compound; symmetry; system; functional; volume [Å³ per atom]; measured
ZnAl2SiN4; Pm; -; PBEsol; 10.4; -
hexagonal InVSe2; P-6m2, hexagonal; -; r2SCAN; 21.6; -
MgTe; F-43m; +2.4% uniaxial strain along [110]; PBEsol; 33.5; unstrained MgTe (P63mc): volume = 32.42 Å³/atom (diffraction)
Ru2Al3; I4/mmm; +2% uniaxial strain along [100]; r2SCAN; 13.6; -